- magnesium zinc telluride (MgZnTe2) (space group P-4m2, #115), biaxially strained by +2.4% in the (110) plane: PBE a-axis length 4.461 angstrom, lattice constant c 6.543 angstrom, theoretical density 4.404 g/cm^3, average nearest-neighbor distance 2.740 angstrom, smallest first-neighbour distance of magnesium 2.821 angstrom, longest Mg–neighbour distance in the first coordination sphere 2.821 angstrom
- tetrataenite (NiFe), 3 GPa: EAM (force field) lowest optical-branch frequency at the BZ center (negative for an imaginary mode) 208.6 1/cm
- GeBi2Te4, nanosheet, uniaxial Δa/a0 = +2% at fixed transverse dimensions, with a the shortest lattice vector: r²SCAN average nearest-neighbor distance 3.021 angstrom, vertical distance between the top and bottom atoms 11.23 angstrom, smallest first-neighbour distance of germanium 2.834 angstrom, longest Ge–neighbour distance in the first coordination sphere 2.863 angstrom
- InB5N5P (space group Cm): PET-MAD-S 1.6+D3(BJ) (machine-learned potential) shear modulus (VRH average) 49.06 GPa, E_VRH 120.7 GPa
- orthorhombic lanthanum indate (space group Pnma, #62): PBE V/N 14.5 Å³ per atom; vs experimental value: volume 13.97 Å³/atom (295 K, diffraction)
- Mn2GeMoO7 (space group Cm, #8), biaxially strained by -1% in the (001) plane: PBEsol V/N 12.7 Å³ per atom
- B2 ruthenium aluminide: PBEsol V/N 13.2 Å³ per atom; vs experimental value: volume 13.39 Å³/atom (diffraction)
- vanadium cobalt nickel silicide (VCo2NiSi2) (space group P2_1/m, #11), uniaxially strained by -0.5% along [001]: PBEsol a-axis length 5.546 angstrom, b lattice parameter 3.547 angstrom, lattice constant c 6.838 angstrom, theoretical density 7.003 g/cm^3, average nearest-neighbor distance 2.286 angstrom, smallest first-neighbour distance of cobalt 2.208 angstrom